{"formula": "LaScS2", "sg": "R-3m", "xc": "r2SCAN meta-GGA", "formation energy per atom [eV/atom]": -2.23}
{"formula": "Hf2Si", "sg": "I4/mcm", "xc": "r2SCAN meta-GGA", "hyperbolic window width ΔE [eV]": 0.00, "chroma C*": 3, "L* value": 75, "a* (CIE 1976 L*a*b*)": 0.00, "color coordinate b*": 3, "smallest principal plasma frequency ħω_p [eV]": 2.79}
{"formula": "Ga2KLiSb2", "sg": "P3m1, No. 156", "xc": "r²SCAN+rVV10", "formation energy per atom [eV/atom]": -0.46}
{"formula": "phosphorus triiodide (PI3)", "sg": "R-3, No. 148", "xc": "r²SCAN+rVV10", "calculated density [g/cm3]": 4.43, "signed distance to the hull of all other phases (positive above) [meV per atom]": 1, "atomisation energy per atom [eV/atom]": 2.04, "measured": "PI3 (hexagonal, P63): density = 4.18 g/cm³ (X-ray density)"}
{"formula": "BeF12Na24Te7", "sg": "P3m1, No. 156", "xc": "r2SCAN meta-GGA", "computed E_g [eV]": 3.05}
{"formula": "rock-salt SnSb", "sg": "Fm-3m", "xc": "r²SCAN+rVV10", "net magnetic moment μ [μ_B/atom]": 0.00}
{"formula": "ScPtSn", "sg": "F-43m", "xc": "r2SCAN meta-GGA", "atomic volume [Å³/atom]": 21.6, "measured": "ScPtSn (P-62c): volume = 19.13 Å³/atom (diffraction)"}
{"formula": "NbPbSe2", "sg": "P63/mmc, No. 194", "xc": "phonons alone in r²SCAN, at 300 K", "electron λ_mfp(300 K) [nm]": 7.1}
{"formula": "As3LiSn2", "sg": "Cmc21, No. 36", "xc": "r2SCAN meta-GGA", "net magnetic moment μ [μ_B/atom]": 0.00}
{"formula": "AgInGeSe4", "sg": "I-4", "xc": "r²SCAN+rVV10", "formation energy per atom [eV/atom]": -0.42}
{"formula": "LiSTl", "sg": "Pnma, No. 62", "xc": "HSE06+D3", "computed lowest direct bandgap [eV]": 1.98, "calculated density [g/cm3]": 6.89}
{"formula": "sodium hexafluorostannate (Na2SnF6)", "sg": "Fddd, No. 70", "xc": "r²SCAN+rVV10", "static dielectric constant": 3.9}